DFT results

formula & symmetry & case & theory & remark & result & lab value \\
\hline
KMg2RhSb3O11(OH) & P-1, No. 2 & - & a learned potential, on slabs that it relaxed and DFT didn't & - & mean surface energy of the equilibrium shape, from slabs that a learned potential relaxed and DFT didn't 1.12 J/m²; share of the equilibrium shape on its main form of face, from slabs that a learned potential relaxed and DFT didn't 29 %; flatness of the equilibrium shape, from slabs that a learned potential relaxed and DFT didn't 1.01; elongation of the equilibrium shape, from slabs that a learned potential relaxed and DFT didn't 1.74; sphericity of the equilibrium shape, from slabs that a learned potential relaxed and DFT didn't 0.88 & - \\
LaSbTe & P4/nmm, No. 129 & - & DFT-LDA & - & formation energy -1.30 eV/atom & - \\
NiPt2Al3 & P-3m1 & (11-20) surface, sites: 1 & RPA, on RPBE's structures & - & adsorption energy of H in the RPA -0.04 eV & - \\
MoSb2O8 & P2/c, No. 13 & - & DFT (r2SCAN) & - & density 4.63 g/cm³; energy above competing phases 56 meV/atom; cohesive energy 4.64 eV/atom & - \\
ScGaHfSe4 & P21/m, No. 11 & - & r²SCAN+rVV10 & - & magnetic moment 0.00 μB/atom & - \\
hexagonal Li2O2 & - & - & hybrid DFT (HSE06) & - & calculated band gap 4.44 eV & optical gap = 3.0 eV (powder, 295 K, UV/Vis diffuse reflectance) \\
(10-1) CrTi2N3 surface & C2/m, No. 12 & - & DFT (r2SCAN) & - & work function 3.27 eV & - \\
Sm2Ni2Si2I & P-4m2, No. 115 & - & DFT (r2SCAN) & - & density 6.37 g/cm³; states at Fermi level 0.322 per eV per atom & - \\
(201) Y4SiTe3 surface & Cmmm, No. 65 & - & DFT (r2SCAN) & on (201), N next to Y, H to Si and Y & barrier to splitting gaseous NH3 in r2SCAN 0.03 eV; barrier to splitting adsorbed NH3 in r2SCAN 1.07 eV; transition-state energy for splitting NH3 in r2SCAN 0.03 eV; energy of NH3's fragments side by side in r2SCAN -0.64 eV & - \\
GeTa2O6 & Cc & - & DFT (r2SCAN) & - & formation energy -2.69 eV/atom & - \\
Li2MgSnSe4 & Pmn21, No. 31 & - & r²SCAN+rVV10 & - & shear modulus 14 GPa; Young's modulus 36 GPa & - \\
Cs4PtSn9 & I4mm & - & r²SCAN+rVV10 & - & formation energy -0.33 eV/atom & - \\
Mn2Ga9 & P21/c & - & DFT (r2SCAN) & - & largest atomic moment 3.04 μB; magnetisation 0.00 T; size of the spin polarisation at Fermi level 0.00 %; lead of parallel spins over the best other order -56 meV per magnetic atom & - \\
NbS2I2 & C2/m, No. 12 & H_i defect & r²SCAN+rVV10, against HSE06's band edges & - & defect's donor level, below the conduction-band bottom 1.64 eV; defect's acceptor level, above the valence-band top 1.04 eV; defect's deepest level, from the nearer band edge 1.04 eV; formation energy of interstitial H⁺ at the valence-band top 1.18 eV & - \\
SrCa2N2 & C2/m & compare: mixture & RPBE & - & volume in RPBE 20.29 Å³ per atom; formation energy in RPBE -0.504 eV per atom & - \\
(01-12) BiScO2 surface & R-3m, No. 166 & - & DFT (r2SCAN) & - & adsorption energy of whole H2 in r2SCAN -0.10 eV & - \\
(001) Ta3Ga2B4 surface & Immm, No. 71 & - & DFT (r2SCAN) & - & adsorption energy of whole H2O in r2SCAN -0.51 eV & - \\
YCuTe2 & P-3m1, No. 164 & - & r²SCAN+D4 & - & volume 28.6 Å³/atom & - \\
Tl10Sr9O14 & C2/m, No. 12 & - & the study of doping limits (r²SCAN+rVV10, against HSE06's band edges) & - & p-type doping limit above the valence-band top 0.50 eV; n-type doping limit below the conduction-band bottom 0.74 eV; lower doping limit 0.50 eV & - \\
Mg3SbN & Pm-3m & - & hybrid DFT (HSE06) & - & calculated least direct gap 1.56 eV; calculated band gap with spin-orbit coupling 1.26 eV & Mg3SbN (Pm-3m): smallest direct gap = 1.3 eV (film, 295 K, optical absorption onset) \\
Pb4Ir3WO14 & R-3m, No. 166 & - & DFT (r2SCAN) & - & formation energy -1.28 eV/atom & - \\
Sr2PdSe & R-3m & - & DFT (r2SCAN) & - & volume 30.4 Å³/atom & - \\
(100) ordered In2Se2.5S0.5 surface & C2/m, No. 12 & - & DFT (r2SCAN) & - & surface energy 0.16 J/m2 & - \\
Cs3Na2Ti8O18 & Pm, No. 6 & - & DFT (r2SCAN) & the magnetic order is undecided & largest atomic moment 0.25 μB; lead of parallel spins over the best other order -2 meV per magnetic atom & - \\
Co5Pt2 & C2/m, No. 12 & - & DFT (r2SCAN) & - & formation energy -0.07 eV/atom & - \\
BaAu2SnS4 & I222, No. 23 & - & DFT (r2SCAN) & - & magnetic moment 0.00 μB/atom & - \\
Ca3Pb4Se7 & R3, No. 146 & - & hybrid DFT (HSE06) & - & calculated least direct gap 2.17 eV & - \\
Cs2Li4O3 & I4/mmm, No. 139 & - & G0W0@r²SCAN & - & calculated band gap by G0W0 4.13 eV & - \\
C14 ZrAl2 & P63/mmc & (10-12) surface & DFT (r2SCAN) & - & work function 3.73 eV & - \\
RbK4Ba3Bi4Hf4O24 & P-43m, No. 215 & - & DFT (r2SCAN) & - & shear modulus 93 GPa; Young's modulus 230 GPa & - \\
BaAgScSe3 & Cmcm & - & DFT (r2SCAN) & - & density 5.70 g/cm³; energy above competing phases 30 meV/atom; cohesive energy 4.41 eV/atom & - \\
LiCuAl2O4 & P-3m1, No. 164 & - & hybrid DFT (HSE06) & - & calculated least direct gap 4.15 eV & - \\